DFT results

SiSn in Pmma, +1.5% biaxial strain in the (001) plane by GGA-PBE => calculated band gap 0.00 eV
InGaAl₂O₆ in P3̄m1 by HSE06@PBE => calculated band gap 4.35 eV
Mg2Zn2SeTe3 in Pmm2, +1.8% shear strain between [001] and [010] by PBE0@PBE => calculated band gap 2.73 eV
In₃GaSe₂S₂ in R3m by r2SCAN+D3(BJ) => calculated band gap 0.90 eV
K2CdHgCl6 in P4/mmm, at 3 GPa by HSE => calculated band gap 1.16 eV
Cs₂PbSnCl₆ in P4/mmm, shear strain of +1.8% between the [110] and [001] directions by GGA-PBEsol => calculated band gap 1.04 eV
PbSiP₂ in R3m by LDA (remark: doubtful: the gap is so narrow that the bands may be crossed or inverted) => calculated band gap 0.09 eV
CsCdCl₃ in R3m, cell parameters taken from CsGeCl₃ by HSE06@PBE => calculated band gap 3.05 eV; vs experiment: unstrained CsCdCl3 (P63/mmc): optical gap 4.75 eV (optical absorption)
Au₈O₃S in P4̄2m, under biaxial strain of -1.6% in the (001) plane by GGA-PBEsol => calculated band gap 0.32 eV
RuOS in Pmn2₁ by GW (G₀W₀@PBE) => calculated band gap 1.99 eV
PbGeSi in Imma, on the lattice of SnGeSi by RPBE => calculated band gap 0.00 eV
TiAgAl2 in P4/mmm by LAK => calculated band gap 0.00 eV
CsRbGeI6 in F-43m by GGA-PBEsol => calculated band gap 0.00 eV
monoclinic CoGe in C2/m, shear strain of +1.5% between the [010] and [100] directions by GGA-PBEsol => calculated band gap 0.00 eV; vs experiment: unstrained CoGe (P213): band gap 0 eV (metallic, no gap)
zincblende GaN by revTPSS => calculated band gap 1.51 eV; vs experiment: band gap 3.3 eV (zincblende, 0 K)
ScInAlN₃ in P3m1, under biaxial strain of -0.5% in the (0001) plane by GW (G₀W₀@PBE) => calculated band gap 2.82 eV